Simulation summary

Q: What does r²SCAN give for sodium hexafluorozirconate(IV) (C2/c, monoclinic)?
A: The calculated minimum direct band gap is 7.04 eV.

Q: What does r²SCAN give for TaLaC₂ (R3̄m, rhombohedral)?
A: The E_form is -0.3 eV atom⁻¹.

Task: estimate the r²SCAN result for SrAuSi (P213).
Answer: crystallographic density D_x 7.10 g/cm^3, signed distance to the hull of all other phases (positive above) 43 meV/atom, atomisation energy per atom 3.98 eV atom⁻¹ and DOS at E_F 0.21 per eV per atom

Task: estimate the r²SCAN result for U2OsAl3 (P63/mmc).
Answer: magnetic moment per atom 0.9 Bohr magnetons per atom

Q: What does r²SCAN give for PbCuLa (P6₃/mmc, hexagonal)?
A: The magnetic moment per atom is 0.0 Bohr magnetons per atom.

Q: What does r2SCAN+rVV10 give for LiAgI2 (R-3m)?
A: The crystallographic density D_x is 5.58 g/cm^3, the signed distance to the hull of all other phases (positive above) is 22 meV/atom and the atomisation energy per atom is 2.72 eV atom⁻¹.

Q: What does r2SCAN+rVV10 give for CsSnCl3 (R3m)?
A: The E_form is -1.7 eV atom⁻¹.

Q: What does our DFT code (PBEsol) give for AlN: AlN with 1 C, 1 Sc and 3 H added, and 1 Al removed, structure 201cbb?
A: The total energy change from the initial state is -0.69 eV.

Q: What does GGA-PBEsol give for N/CH₃-functionalized 3C-SiC(111) (C face, N:CH₃ = 2:1, ε = +2%)?
A: The energy of grafting is -0.274 eV per site.

Q: What does HSE06+D3 give for BiLiRb₂ (P6₃/mmc, hexagonal)?
A: The calculated minimum direct band gap is 0.71 eV and the crystallographic density D_x is 4.45 g/cm^3.

Task: estimate the r²SCAN result for Cu2Ge5Se12 (I-4).
Answer: magnetic moment per atom 0.0 Bohr magnetons per atom

Task: estimate the GGA-PBE result for Ir₂EuB₂ (I4/mmm, tetragonal).
Answer: crystallographic density D_x 11.95 g/cm^3, signed distance to the hull of all other phases (positive above) 99 meV/atom, atomisation energy per atom 6.42 eV atom⁻¹ and DOS at E_F 0.44 per eV per atom

Q: What does GGA-PBEsol give for In₃Ag₂CuY₃ (P6̄2m, hexagonal)?
A: The cell volume per atom is 22 Å³/atom.

Task: estimate the r²SCAN result for rock-salt TiN (Fm-3m).
Answer: magnetic moment per atom 0.0 Bohr magnetons per atom

Task: estimate the r²SCAN result for LaNiC2 (Amm2).
Answer: magnetic moment per atom 0.0 Bohr magnetons per atom

Q: What does HSE give for Sc₂CBr₂ (R3̄m, rhombohedral)?
A: The calculated energy gap is 1.5 eV.

Task: estimate the r²SCAN result for NbTiB₄ (P6/mmm, hexagonal).
Answer: crystallographic density D_x 5.75 g/cm^3, signed distance to the hull of all other phases (positive above) -4 meV/atom, atomisation energy per atom 6.93 eV atom⁻¹ and DOS at E_F 0.23 per eV per atom

Task: estimate the VASP (PBEsol) result for GaSe doped to 10^17.2 cm⁻³ with cadmium and grown at 900 °C in 10^−2.5 bar of hydrogen with the anion chemical potential a fraction 1 of the way from the anion-poor to the anion-rich limit.
Answer: log10 p (cm^-3) 16.81, log10(compensating charge concentration [cm^-3]) 16.93 and μ − μ_sat -0.305 eV

Task: estimate the DD-r2SCANH with spin-orbit coupling result for InCa₃P₃ (Pnma, orthorhombic).
Answer: DD-r²SCANH E_g(min. direct) − E_g(fundamental) 0.00 eV

Q: What does r²SCAN give for the (111) facet of FeSi₅₃ (F4̄3m, cubic)?
A: The specific surface energy is 1.4 J m⁻².

Task: estimate the r2SCAN+rVV10 result for LaLuAl2O6 (Pmn21).
Answer: E_form -3.6 eV atom⁻¹

Q: What does our DFT code (PBEsol) give for Si: silicon with 1 C and 2 In added, and 2 Si removed, structure 56371b?
A: The total energy change from the initial state is -0.75 eV.

Q: What does r²SCAN give for Ir₄Rh₆Re (C2/m, monoclinic)?
A: The E_form is -0.1 eV atom⁻¹.

Q: What does HSE give for fluoroperovskite caesium calcium fluoride?
A: The calculated minimum direct band gap is 9.35 eV.

Q: What does r²SCAN give for Zr₂Hf (C2/m, monoclinic)?
A: The E_form is 0.0 eV atom⁻¹.

Q: What does r2SCAN+rVV10 give for BaSnF4 (P4/nmm)?
A: The crystallographic density D_x is 5.49 g/cm^3 and the atomisation energy per atom is 4.93 eV atom⁻¹.
As measured, it has a density of 5.15 g/cm³ (tetragonal, X-ray density).

Q: What does HSE06+D3 give for hafnium(II) chloride (R3̄m, rhombohedral)?
A: The cell volume per atom is 20 Å³/atom.

Task: estimate the rev-vdW-DF2 result for tungsten(VI) dioxydiiodide (I4/mmm, tetragonal).
Answer: cell volume per atom 25 Å³/atom

Q: What does HSE with spin-orbit coupling, exact exchange interpolated by composition give for In4P3Sb at −1% strain?
A: The lower of the Γ–X and Γ–L valley separations is 0.862 eV.

Task: estimate the GGA-PBE result for SnAu₅ (R32, rhombohedral).
Answer: cell volume per atom 19 Å³/atom
When SnAu5 (R32) is measured, the volume is 17.88 Å³/atom (diffraction).

Task: estimate the B3LYP-D3(BJ) saddle energies with OrbMol vibrations in Eyring rates result for HF in the presence of O=C(O)C(F)F at 10000 Pa and 220 °C (remark: the pressure is the additive's, beside 1,000 Pa of HF).
Answer: relative contribution of the additive-assisted pathway to the total nitride etch rate 0.98, log₁₀(nitride etch rate, nm/min) -1.35 and log₁₀ of the nitride selectivity S_nitride 4.98

Q: What does our DFT code (PBE-D3) give for Mg ZIF with F at position 2 and F at 4 and 5?
A: The static relative permittivity is 1.87, the mass per unit volume is 1.03 g/cm^3 and the largest cavity diameter is 10.4 Å.